DFT results

With PBEsol, we obtain for TaNb3C4 (Pm-3m) an energy of formation of -0.7 eV per atom.
Calculations on MgZnSe2 (Cm) with PBEsol yield an energy of formation of -0.9 eV per atom.
When ZrN (Fm-3m) is measured, the formation enthalpy is -368.4 kJ/mol (B1). With PBEsol, we obtain for rock-salt zirconium mononitride (Fm-3m) an energy of formation of -1.9 eV per atom.
Calculations on NiRu2Al (F-43m) with PBE (remark: doubtful: it includes the strain energy of another functional's geometry) yield an energy of formation of -0.1 eV per atom.
With LDA, we obtain for Hf3ZrN4 (P4/mmm) an energy of formation of -2.2 eV per atom.
With PBEsol, we obtain for Cd2BeSe3 (I-4m2) an energy of formation of -0.6 eV per atom.
As measured, ZnS (F-43m) has a formation enthalpy of -206.1 kJ/mol. With PBE+D3(BJ), we obtain for zinc-blende ZnS an energy of formation of -0.9 eV per atom.
With PET-OMAD-S (machine-learned potential), we obtain for Al3PAsSb (Imm2) an energy of formation of -0.3 eV per atom.